Computed values

With r²SCAN, we obtain for rhombohedral MoCo₃ [R3̄m] (in the TaCo₃ lattice) a density of states within about 0.4 eV of the Fermi energy of 0.769 states/eV per atom, an electron spin polarization in an energy window around EF of 1.68 % and a largest atomic spin magnetic moment of 0.968 μ_B.

Calculations on hexagonal Na₂PbSnO₄ [P6̄m2] with r²SCAN yield a mean atomic volume of 16.0 Å³ per atom.

With AM05, we obtain for Sc2InN [R-3m] (+2% uniaxial strain along [0001], other dimensions held) a density of states within about 0.2 eV of the Fermi energy of 0.535 states/eV per atom and a Fermi velocity averaged over the Fermi surface of 4.401 10⁵ m/s.

Calculations on monoclinic C₃₂H₂₂O₂ [P2₁/c] (at 2 gigapascals) with r²SCAN+D3(BJ) yield a harmonic mean of the directional hole effective masses of 0.616 mₑ.

With rev-vdW-DF2, we obtain for tetragonal ordered FeS₀.₅Te₀.₁₂₅Se₀.₃₇₅ [I4mm] (under uniaxial strain of +3.6% in the [100] direction) a mean atomic volume of 17.6 Å³ per atom.

With HSE, we obtain for monoclinic Pb₅HgS₆ [C2/m] (+1.6% equibiaxial strain in (001)) an average electron effective mass of 0.22 mₑ.

Calculations on tetragonal ordered Hf₁.₅Zr₁.₅Ru₂Ir [P4/mmm] with r²SCAN-L yield a density of states within about 0.4 eV of the Fermi energy of 0.578 states/eV per atom.

With r²SCAN, we obtain for Cs2ZnS2 [Ibam] (on the lattice of Rb2ZnS2) (remark: doubtful) a harmonic mean of the directional hole effective masses of 1.927 mₑ.

With HSE06+D3(BJ), we obtain for triclinic C₇H₅Br₂NO₂ [P1̄] (under uniaxial strain of -3% in the [001] direction) a computed lowest direct band-gap energy E_dir of 3.736 eV and a harmonic mean of the directional hole effective masses of 2.563 mₑ.

With PET-OMAD-S (machine-learned potential), we obtain for cubic silver tetracyanoborate [P4̄3m] a bulk modulus of 42 GPa.

Calculations on monoclinic C₁₈H₁₀Cl₂N₂O₄ [P2₁/c] (at 4.5 gigapascals) with HSE06+D3(BJ) yield a mean atomic volume of 8.6 Å³ per atom. As measured, C18H10Cl2N2O4 (P21/c) at ambient pressure has a volume of 10.73 Å³/atom (300 K, diffraction).

With HSE, we obtain for cubic MgZr₃N₄ [Pm3̄m] a computed energy band gap of 0.00 eV.

Calculations on Pd2Ge [P63/mmc] with r²SCAN yield a density of states within about 0.2 eV of the Fermi energy of 0.491 states/eV per atom.

With DFT-LDA, we obtain for Pd4Te3SeI8 [Cm] (remark: doubtful: it includes the strain energy of another functional's geometry) a formation energy from the elements of -0.55 eV per atom.

With HSE, we obtain for tetragonal ordered Sn₀.₇₅Si₀.₂₅O₂ [I4̄2m] (in the Zr₃SiO₈ lattice) a computed energy band gap of 2.84 eV.

Calculations on cubic IrCo₇ [Fm3̄m] with DFT-LDA yield a density of states within about 0.2 eV of the Fermi energy of 1.538 states/eV per atom, an electron spin polarization in an energy window around EF of -37.85 % and a largest atomic spin magnetic moment of 1.815 μ_B.